Q: What does GGA-PBEsol give for CNSi2Ta4 (space group P-3m1, #164) (remark: without LO-TO splitting)?
A: The highest-frequency Γ mode without LO–TO splitting is 648 1/cm.

Task: estimate the r²SCAN result for AsMg3P7Sr2 (space group Cm, #8).
Answer: formation enthalpy -0.7 eV/atom

Q: What does GGA-PBEsol give for Al2Nb (space group Pmmn, #59)?
A: The volume is 17 Å³ per atom.

Task: estimate the r²SCAN result for CuPdV6 (space group Pm-3, #200).
Answer: formation enthalpy -0.1 eV/atom

Q: What does vdW-DF2 give for Mg2O3Zn (space group P3m1, #156)?
A: The volume is 13 Å³ per atom.

Task: estimate the GGA-PBEsol result for As3GaIn5PSb2 (space group P1, #1) (under biaxial strain of +1.2% in the (010) plane).
Answer: energy relative to the unstrained structure 1.723 meV atom⁻¹ and ⟨σ∥⟩ (tension positive) 0.815 GPa

Q: What does MS-PBEl give for Ir8PdPt (space group P4/m, #83)?
A: The DOS near EF (about ±0.4 eV) is 1.015 states/eV per atom and the mixing enthalpy with respect to I4/m Ir4Pt and I4/m Ir4Pd is -0.648 meV atom⁻¹.

Q: What does GGA-PBEsol give for ordered In0.2Ga0.8As (space group R3m, #160)?
A: The modulus of rigidity (Hill average) is 37.73 GPa, the isotropic Young's modulus in the Voigt–Reuss–Hill (VRH) scheme is 94.83 GPa, the elastic stiffness c11 is 120.4 GPa, the elastic stiffness c12 is 39.68 GPa, the elastic stiffness c13 is 32.88 GPa and the elastic stiffness c33 is 133.4 GPa.

Q: What does r²SCAN give for GeO2 (space group Pna21) (+0.5% uniaxial strain along [100]) (remark: without LO-TO splitting)?
A: The highest-frequency Γ mode without LO–TO splitting is 950 1/cm.
In the lab, unstrained GeO2 (rutile, P42/mnm) shows a highest zone-centre phonon of 870 cm⁻¹ (single crystal, B2g, Raman).

Task: estimate the PET-OMat-S (machine-learned potential) result for Sb2Te2Se (space group P21/m).
Answer: volume 33 Å³ per atom
In experiments on Sb2Te2Se (R-3m), the volume is 30.32 Å³/atom (302 K, diffraction).

Task: estimate the vdW-DF3-opt1 result for cubic perovskite O3PbTi.
Answer: calculated smallest direct gap 1.683 eV

Q: What does r²SCAN give for CdS2Te3Zn4 (space group Cm, #8)?
A: The formation enthalpy is -0.7 eV/atom.

Task: estimate the PBEsol+D3(BJ) result for N2SSbSe (space group C2/m, #12).
Answer: DOS near EF (about ±0.4 eV) 0.305 states/eV per atom

Q: What does r2SCAN+D3(BJ) give for Te2Se (space group P63mc) (+1% uniaxial strain along [1-100])?
A: The energy relative to the unstrained structure is 0.528 meV atom⁻¹ and the applied uniaxial stress (σ > 0 for tension) is 0.554 GPa.

Q: What does GGA-PBEsol give for Ti3Fe (space group Immm)?
A: The polycrystalline transverse sound velocity is 3.462 km s⁻¹ and the θD from the mean sound velocity is 473.3 K.

Task: estimate the evGW0@r2SCAN result for Al5AsP2Sb2 (space group R3m, #160).
Answer: calculated electronic band gap 1.1 eV

Task: estimate the GGA-PBEsol result for MgPb2SnSe2S2 (space group P2/m).
Answer: incompressibility 59 GPa

Q: What does GGA-PBEsol give for SrZn5 (space group P6/mmm, #191)?
A: The lowest ω_opt(Γ) (< 0 if imaginary) is 93.53 1/cm.

Task: estimate the GGA-PBEsol result for TlSrSCl (space group R3m).
Answer: elastic stiffness c13 13.49 GPa, elastic stiffness c33 23.70 GPa, elastic stiffness c44 8.83 GPa, polycrystalline Poisson's ratio ν (Hill average) 0.283, vL (polycrystal) 2.676 km s⁻¹ and polycrystalline transverse sound velocity 1.472 km s⁻¹

Task: estimate the r²SCAN result for TaW5 (space group P-3m1, #164).
Answer: ρ(300 K) 4 micro-ohm cm

Task: estimate the HSE result for Sn3Zn (space group I4/mmm, #139) (remark: doubtful: it relaxed to a cell whose proportions differ from the given one's by over 8%).
Answer: volume 25 Å³ per atom

Q: What does GGA-PBEsol give for Rb2InBi (space group Cmcm)?
A: The lowest ω_opt(Γ) (< 0 if imaginary) is -47.27 1/cm.

Q: What does r²SCAN give for LaRhBiO6 (space group P312)?
A: The net spin moment is 0.1 μB per atom.

Task: estimate the r²SCAN result for Mg2YFe2 (space group I4/mmm) (remark: without LO-TO splitting).
Answer: highest-frequency Γ mode without LO–TO splitting 311 1/cm